Simulation summary

1. orthorhombic Ga (Cmce, orthorhombic), +1% [100] uniaxial strain, lateral dimensions fixed: PBEsol density of states within about 0.2 eV of the Fermi level 0.227 states/eV per atom, mean Fermi velocity 7.824 10⁵ m/s, Drude plasma energy (mean over directions) 6.338 eV, resistivity times mean free path, ρλ (mean over directions) 14.55 10⁻¹⁶ Ω m²
2. trigonal MoVC₂ (P3̄m1, trigonal): r²SCAN density of states within about 0.2 eV of the Fermi level 0.757 states/eV per atom, mean Fermi velocity 3.018 10⁵ m/s
3. tetragonal LaAgSb₂ (P4/nmm, tetragonal), at a pressure of 8 GPa: rev-vdW-DF2 density of states within about 0.2 eV of the Fermi level 0.305 states/eV per atom
4. tetragonal AuTa (P4/mmm, tetragonal), lattice parameters set to AuCu values: PBE+SOC density of states within about 0.2 eV of the Fermi level 0.586 states/eV per atom, mean Fermi velocity 6.617 10⁵ m/s
5. Heusler ZrNi₂Sn: r2SCAN+rVV10 density of states within about 0.2 eV of the Fermi level 0.535 states/eV per atom, mean Fermi velocity 4.007 10⁵ m/s
6. AlB2-type MgB₂, uniaxially strained by -0.5% along [112̄0]: PBEsol density of states within about 0.2 eV of the Fermi level 0.231 states/eV per atom, mean Fermi velocity 8.495 10⁵ m/s, Drude plasma energy (mean over directions) 7.137 eV, resistivity times mean free path, ρλ (mean over directions) 8.909 10⁻¹⁶ Ω m², energy relative to the unstrained cell 0.258 meV/atom, uniaxial stress, positive in tension -2.065 GPa [measured: MgB2 (P6/mmm): plasma energy = 6.3 eV (roughly, along c, from the spectral weight below 1.7 eV, at room temperature, by ellipsometry and reflectivity, on a single crystal)]
7. CdI2-type PdTe₂, at a pressure of 0.5 GPa: PBEsol density of states within about 0.2 eV of the Fermi level 0.479 states/eV per atom, mean Fermi velocity 6.752 10⁵ m/s, shear modulus (Hill average) 32.13 GPa, Young's modulus (Hill average) 84.01 GPa, elastic constant C11 132.3 GPa, elastic constant C12 56.25 GPa
8. fluorite-type NiSi₂: r²SCAN density of states within about 0.2 eV of the Fermi level 0.271 states/eV per atom, mean Fermi velocity 6.649 10⁵ m/s, Drude plasma energy (mean over directions) 5.389 eV, resistivity times mean free path, ρλ (mean over directions) 13.71 10⁻¹⁶ Ω m² [measured: plasma energy = 4.6 eV (Drude fit to optical constants)]